VCoSi (F-43m) was studied in r²SCAN, where its lattice constant a equals 5.381 Å, its density equals 5.880 g/cm³, its mean distance to the nearest neighbour equals 2.330 Å, its shortest distance from Co to its first shell of neighbours equals 2.330 Å and its longest distance from Co to its first shell of neighbours equals 2.330 Å.
Within r²SCAN, Ti2InC (P63/mmc) (-2.25% uniaxial strain along [0001]) is found to have a lattice constant a of 3.143 Å, a lattice constant c of 13.82 Å, a density of 6.251 g/cm³, a mean distance to the nearest neighbour of 2.334 Å, a shortest distance from Ti to its first shell of neighbours of 2.121 Å and a longest distance from Ti to its first shell of neighbours of 2.121 Å. In the lab, unstrained Ti2InC (MAX phase, P63/mmc) shows a = 3.13, c = 14.06 Å. In the lab, unstrained Ti2InC (P63/mmc) shows a density of 6.19 g/cm³ (X-ray diffraction).
β-arsenic tritelluride (-4.5% uniaxial strain along [0001]) was studied in r²SCAN+D3(BJ), where its lattice constant a equals 4.086 Å, its lattice constant c equals 28.35 Å, its density equals 6.473 g/cm³, its mean distance to the nearest neighbour equals 2.859 Å, its shortest distance from As to its first shell of neighbours equals 2.832 Å and its longest distance from As to its first shell of neighbours equals 2.968 Å. In experiments on unstrained As2Te3 (R-3m), a = 4.047, c = 29.492 Å (300 K, powder diffraction). In experiments on unstrained As2Te3 (monoclinic, C2/m), the density is 6.25 g/cm³.
Within r²SCAN, GeSi5 (Imm2) (-0.75% uniaxial strain along [010]) is found to have a lattice constant a of 3.873 Å, a lattice constant b of 11.52 Å, a lattice constant c of 5.485 Å, a density of 2.890 g/cm³, a mean distance to the nearest neighbour of 2.354 Å and a shortest distance from Ge to its first shell of neighbours of 2.391 Å.
BeCd3SeTe3 (R3m) was studied in r²SCAN, where its lattice constant a equals 8.828 Å, its lattice constant c equals 10.69 Å, its density equals 5.580 g/cm³ and its mean distance to the nearest neighbour equals 2.520 Å.
Ga2PtRh3 (P2/m) (+3% biaxial strain in the (001) plane) was studied in r²SCAN, where its lattice constant a equals 4.672 Å, its lattice constant b equals 2.937 Å, its lattice constant c equals 6.399 Å, its density equals 12.32 g/cm³, its mean distance to the nearest neighbour equals 2.552 Å and its shortest distance from Pt to its first shell of neighbours equals 2.621 Å.
Within rVV10, Sb4Se3 (R-3m) (at 2 GPa) is found to have a lattice constant a of 4.185 Å, a lattice constant c of 39.21 Å, a density of 6.063 g/cm³, a mean distance to the nearest neighbour of 2.896 Å, a shortest distance from Sb to its first shell of neighbours of 2.858 Å and a longest distance from Sb to its first shell of neighbours of 3.033 Å.
Within r²SCAN, Al2GaP3 (P31m) is found to have a lattice constant a of 6.684 Å, a lattice constant c of 6.351 Å, a density of 2.928 g/cm³ and a mean distance to the nearest neighbour of 2.366 Å.
Within r²SCAN, SSc4 (R-3m) (at 2 GPa) is found to have a lattice constant a of 3.401 Å, a lattice constant c of 33.19 Å, a density of 3.175 g/cm³, a mean distance to the nearest neighbour of 2.830 Å, a shortest distance from Sc to its first shell of neighbours of 2.537 Å and a longest distance from Sc to its first shell of neighbours of 3.401 Å.
La6MoO12 (R-3) (at 6 GPa) was studied in r²SCAN, where its lattice constant a equals 10.15 Å, its lattice constant c equals 9.795 Å, its density equals 6.387 g/cm³, its mean distance to the nearest neighbour equals 2.167 Å, its shortest distance from Mo to its first shell of neighbours equals 1.935 Å and its longest distance from Mo to its first shell of neighbours equals 1.935 Å.
Within r²SCAN, AlCuPt2 (I4/mmm) is found to have a lattice constant a of 4.001 Å, a lattice constant c of 6.876 Å, a density of 14.50 g/cm³, a mean distance to the nearest neighbour of 2.638 Å and a shortest distance from Pt to another atom of 2.638 Å.
Within r²SCAN, Ge4Ni2TiZr (P4mm) (at 5 GPa) is found to have a lattice constant a of 3.705 Å, a lattice constant c of 8.618 Å, a density of 7.678 g/cm³, a mean distance to the nearest neighbour of 2.514 Å, a shortest distance from Ti to its first shell of neighbours of 2.701 Å and a longest distance from Ti to its first shell of neighbours of 2.806 Å.
Within PBEsol, Ge3PdSr (Fmm2) is found to have a lattice constant a of 6.295 Å, a lattice constant b of 6.311 Å, a lattice constant c of 10.18 Å, a density of 6.766 g/cm³, a mean distance to the nearest neighbour of 2.647 Å and a mean distance from Sr to its 17 nearest neighbours of 3.401 Å.
AlCuGa (F-43m) was studied in r²SCAN, where its lattice constant a equals 5.718 Å, its density equals 5.694 g/cm³ and its mean distance to the nearest neighbour equals 2.476 Å.
Within r²SCAN, CoSn2 (I4/mcm) is found to have a lattice constant a of 6.311 Å, a lattice constant c of 5.428 Å, a density of 9.106 g/cm³, a mean distance to the nearest neighbour of 2.715 Å and a mean distance from Co to its 10 nearest neighbours of 2.715 Å. In the lab, it shows a = 6.361, c = 5.45 Å (tetragonal).
Within r²SCAN, CuSnZr (P63mc) (+1.5% biaxial strain in the (0001) plane) is found to have a lattice constant a of 4.521 Å, a lattice constant c of 6.476 Å, a density of 7.923 g/cm³, a mean distance to the nearest neighbour of 2.725 Å, a shortest distance from Cu to its first shell of neighbours of 2.649 Å and a longest distance from Cu to its first shell of neighbours of 2.876 Å.
Within r²SCAN, ScAlN2 (P-4m2) (at 6 GPa) is found to have a lattice constant a of 3.225 Å, a lattice constant c of 4.616 Å, a density of 3.458 g/cm³, a mean distance to the nearest neighbour of 1.947 Å, a shortest distance from Sc to its first shell of neighbours of 2.062 Å and a longest distance from Sc to its first shell of neighbours of 2.062 Å.
chalcostibite copper antimony disulfide was studied in r²SCAN+D3(BJ), where its lattice constant a equals 6.034 Å, its lattice constant b equals 3.766 Å, its lattice constant c equals 14.37 Å, its density equals 5.072 g/cm³ and its mean distance to the nearest neighbour equals 2.318 Å. In experiments on CuSbS2 (Pnma), a = 6.021, b = 3.802, c = 14.501 Å (orthorhombic chalcostibite, powder XRD, on the paper's own axes) and the density is 4.95 g/cm³ (chalcostibite, natural mineral).
GaBNAs (P-6m2) (-1% biaxial strain in the (0001) plane) was studied in HSE06+D3, where its lattice constant a equals 3.235 Å, its lattice constant c equals 7.222 Å, its density equals 4.301 g/cm³, its mean distance to the nearest neighbour equals 1.867 Å, its shortest distance from B to its first shell of neighbours equals 1.867 Å and its longest distance from B to its first shell of neighbours equals 1.867 Å.
Ga5InSb6 (R3) (-1% biaxial strain in the (0001) plane) was studied in r²SCAN, where its lattice constant a equals 7.494 Å, its lattice constant c equals 21.71 Å, its density equals 5.634 g/cm³, its mean distance to the nearest neighbour equals 2.650 Å, its shortest distance from In to its first shell of neighbours equals 2.785 Å and its longest distance from In to its first shell of neighbours equals 2.800 Å.
Within r²SCAN+D3(BJ), GaH2N (P3m1) is found to have a lattice constant a of 3.186 Å, a lattice constant c of 4.624 Å, a density of 3.502 g/cm³ and a mean distance to the nearest neighbour of 1.293 Å.
Ba2O6RuZn (Fm-3m) was studied in r²SCAN (remark: not the ground state), where its lattice constant a equals 8.068 Å, its density equals 6.794 g/cm³, its mean distance to the nearest neighbour equals 2.131 Å, its shortest distance from O to its first shell of neighbours equals 1.928 Å and its longest distance from O to its first shell of neighbours equals 2.106 Å.
Within PBEsol, NiSiY (P63/mmc) is found to have a lattice constant a of 3.929 Å, a lattice constant c of 7.917 Å, a density of 5.511 g/cm³ and a mean distance to the nearest neighbour of 2.516 Å.
Within r²SCAN, CsH2Po2Rb (Amm2) is found to have a lattice constant a of 6.503 Å, a lattice constant b of 6.217 Å, a lattice constant c of 10.69 Å, a density of 4.906 g/cm³, a mean distance to the nearest neighbour of 2.412 Å and a mean distance from Rb to its 4 nearest neighbours of 3.286 Å.
Within r²SCAN, alpha-Ga4GeO8 is found to have a lattice constant a of 12.22 Å, a lattice constant b of 3.003 Å, a lattice constant c of 9.400 Å, a density of 5.646 g/cm³, a mean distance to the nearest neighbour of 1.850 Å and a β of the conventional cell of 125.1 °. Experimentally, it has a = 12.169, b = 3.005, c = 9.414 Å (diffraction, on the paper's own axes).
S4SnTe (P2/m) was studied in r²SCAN+rVV10, where its lattice constant a equals 5.958 Å, its lattice constant b equals 3.724 Å, its lattice constant c equals 6.477 Å, its density equals 4.328 g/cm³, its mean distance to the nearest neighbour equals 2.598 Å and its β of the conventional cell equals 90.08 °.
BrCsF2 (Pnnm) (+1.5% biaxial strain in the (010) plane) was studied in r²SCAN, where its lattice constant a equals 5.960 Å, its lattice constant b equals 7.612 Å, its lattice constant c equals 4.992 Å, its density equals 3.678 g/cm³, its mean distance to the nearest neighbour equals 2.251 Å and its shortest distance from F to its first shell of neighbours equals 1.974 Å.
Within r²SCAN, BiNa2O4Y (P2/m) (at 7.5 GPa) is found to have a lattice constant a of 5.650 Å, a lattice constant b of 3.390 Å, a lattice constant c of 5.915 Å, a density of 6.371 g/cm³, a mean distance to the nearest neighbour of 2.318 Å and a shortest distance from Bi to its first shell of neighbours of 2.358 Å.
Within r²SCAN, AuPdV3 (Fmm2) is found to have a lattice constant a of 4.282 Å, a lattice constant b of 4.281 Å, a lattice constant c of 15.66 Å, a density of 10.56 g/cm³, a mean distance to the nearest neighbour of 2.590 Å and a mean distance from Au to its 14 nearest neighbours of 2.915 Å.
HfSeTe (C2/m) (at 4 GPa) was studied in r²SCAN+D3(BJ), where its lattice constant a equals 13.85 Å, its lattice constant b equals 3.779 Å, its lattice constant c equals 6.531 Å, its density equals 8.360 g/cm³, its mean distance to the nearest neighbour equals 2.705 Å and its shortest distance from Te to its first shell of neighbours equals 2.848 Å.
GeHfO7SiSn (P1) was studied in r²SCAN, where its lattice constant a equals 4.751 Å, its lattice constant b equals 5.593 Å, its lattice constant c equals 5.629 Å, its density equals 5.874 g/cm³, its mean distance to the nearest neighbour equals 1.765 Å and its shortest distance from O to its first shell of neighbours equals 1.628 Å.
K2Li2SnTe4 (Fmm2) (+3.6% biaxial strain in the (001) plane) was studied in r²SCAN, where its lattice constant a equals 12.82 Å, its lattice constant b equals 12.96 Å, its lattice constant c equals 7.425 Å, its density equals 3.886 g/cm³, its mean distance to the nearest neighbour equals 2.990 Å and its shortest distance from Sn to its first shell of neighbours equals 2.780 Å.